First-principles data

Compound & Space group & Case & observed & Method & Remark & Result \\
\hline
Ge3 Si11 & Cm, no. 8 & - & - & DFT (r2SCAN) & - & lattice constant a 27.70 Å; lattice constant b 3.881 Å; lattice constant c 5.485 Å \\
C1 N3 Nb1 Ti3 & R3m, no. 160 & - & - & DFT (PBEsol) & - & lattice constant a 3.018 Å; lattice constant c 29.68 Å; density 6.182 g/cm³; mean distance to the nearest neighbour 2.118 Å; shortest distance between two atoms 2.105 Å \\
Pt2SSe3 & P3m1 & Sb substituting for Se (site 1 of 6), 1 in 18 & - & PBE+D3(BJ) & - & lattice constant a 3.737 Å; lattice constant c 19.08 Å; mean distance from the doped site to its 3 nearest neighbours 2.630 Å; change in volume per atom 0.675 % \\
As1 In3 P2 & P-3m1, no. 164 & - & - & DFT (r2SCAN) & - & lattice constant a 3.921 Å; lattice constant c 9.686 Å \\
MgGeN2 & P3m1 & Sn substituting for Ge, 1 in 9 & - & DFT (PBEsol) & - & lattice constant a 3.232 Å; lattice constant c 5.388 Å; mean distance from the doped site to its nearest neighbour 1.962 Å; change in volume per atom 1.801 % \\
InGaSeTe & P-6m2 & Bi substituting for Se, 12.5% Bi & - & PBE+D3(BJ) & - & lattice constant a 4.079 Å; lattice constant c 16.75 Å; mean distance from the doped site to its 3 nearest neighbours 2.855 Å; change in volume per atom 1.792 % \\
As1 In2 N1 & R3m, no. 160 & tin at the indium position (SnIn) (3-fold site), 1 out of 14 & - & DFT (PBEsol) & - & lattice constant a 3.876 Å; lattice constant c 19.72 Å; mean distance from the doped site to its 3 nearest neighbours 2.361 Å; change in volume per atom 0.659 % \\
C2 Na2 Pt1 & P-3m1, no. 164 & - & a = 4.503, c = 5.205 Å (powder) & DFT (r2SCAN) & - & lattice constant a 4.480 Å; lattice constant c 5.186 Å \\
Ca1 F4 Mn1 & I4/mcm, no. 140 & barium at the calcium position (BaCa), 1 out of 4 & - & DFT (PBE) & - & lattice constant a 5.652 Å; lattice constant c 10.91 Å; mean distance from the doped site to its 8 nearest neighbours 2.658 Å; change in volume per atom 8.109 % \\
Ga2AlP3 & P3m1 & Zn substituting for Ga (site 2 of 2), 1 in 8 & - & DFT (PBE) & - & lattice constant a 3.883 Å; lattice constant c 9.555 Å; mean distance from the doped site to its 4 nearest neighbours 2.377 Å; change in volume per atom -0.297 % \\
3R-WS2 & R3m, no. 160 & antimony at the sulfur position (SbS) (site 1 of 2), with 4.17% antimony & - & PBE+D3(BJ) & - & lattice constant a 3.175 Å; lattice constant c 18.09 Å; mean distance from the doped site to its 3 nearest neighbours 2.727 Å; change in volume per atom 0.942 % \\
C1 N2 Nb1 Ti2 & P-3m1, no. 164 & - & - & DFT (PBE) & - & lattice constant a 3.055 Å; lattice constant c 7.562 Å; density 6.213 g/cm³; mean distance to the nearest neighbour 2.159 Å; shortest distance between two atoms 2.150 Å \\
Mo1 Ta1 W1 & Cmmm, no. 65 & - & - & DFT (PBE) & - & lattice constant a 3.212 Å; lattice constant b 13.55 Å; lattice constant c 4.588 Å; density 15.33 g/cm³; mean distance to the nearest neighbour 2.743 Å; shortest distance between two atoms 2.712 Å \\
WMoSe4 & P-6m2 & under +2.4% of biaxial strain in the (0001) plane & - & rev-vdW-DF2 & - & lattice constant a 3.358 Å; lattice constant c 12.96 Å \\
hcp Zn & - & - & a = 2.66, c = 4.93 Å & DFT (PBE) & doubtful: the k-mesh, or the interpolation on it, may be too coarse & lattice constant a 2.656 Å; lattice constant c 4.904 Å \\
Sb3 Sc1 Se2 Te4 & - & tin at the antimony position (SnSb) (site 2 of 3) in a sheet, 1 out of 6 & - & DFT (PBE) & - & lattice constant a 4.154 Å; lattice constant b 7.377 Å; height between the outermost atoms 7.067 Å; mean distance from the doped site to its 6 nearest neighbours 2.983 Å; change in area per atom 0.057 % \\